r2SCAN gives neutral P on the I site in Ba₂IP (#166) (28 atoms per supercell) (remark: doubtful) a largest atomic spin magnetic moment of 1.049 Bohr magnetons. r2SCAN predicts that Cr substituting for Ag in delafossite AgAlO2 (R-3m) (14.3% Cr) (remark: doubtful) has a largest atomic spin magnetic moment of 3.458 Bohr magnetons. HSE06 predicts that FeWO4Cl (P4/nmm) (remark: not the ground state) has a largest atomic spin magnetic moment of 4.196 Bohr magnetons. When ScCrO3 (Pnma) is measured, the ordered moment is 2.7 μB (for Cr, at 1.5 K, by neutron diffraction, on a powder). PBEsol predicts that orthorhombic perovskite scandium chromite (remark: not the ground state) has a largest atomic spin magnetic moment of 2.430 Bohr magnetons. Measurements on NiCl2 (R-3m) find an ordered moment of 2.11 μB (for Ni). MS-PBEl predicts that nickel(II) chloride (#186) has a largest atomic spin magnetic moment of 1.577 Bohr magnetons. HISS predicts that the (100) surface of beta-RbCrCl3 (C2/m) (12.0 Å film) (remark: not the ground state) has a largest atomic spin magnetic moment of 3.635 Bohr magnetons. PBEsol predicts that ilmenite-type sodium manganese trichloride (0001) (12.3-Å-thick slab) (remark: doubtful: the result may have an error that comes from the set-up or the analysis) has a largest atomic spin magnetic moment of 4.431 Bohr magnetons. Measurements on FeTaO4 (P42/mnm) find an ordered moment of 2.96 μB (for Fe, 77 K). WC predicts that iron(III) tantalate (#12) has a largest atomic spin magnetic moment of 3.972 Bohr magnetons. HSE06 gives ClFeO₂Sr (#12) (remark: not the ground state) a largest atomic spin magnetic moment of 4.039 Bohr magnetons. r2SCAN predicts that Pd₃Sb₄U₃ (#220) has a largest atomic spin magnetic moment of 2.092 Bohr magnetons. LDA gives Bi₂MnS₄ (#141) a largest atomic spin magnetic moment of 4.362 Bohr magnetons. r2SCAN+D3(BJ)-ATM gives O₁₀SrV₄ (#2) a largest atomic spin magnetic moment of 0.611 Bohr magnetons.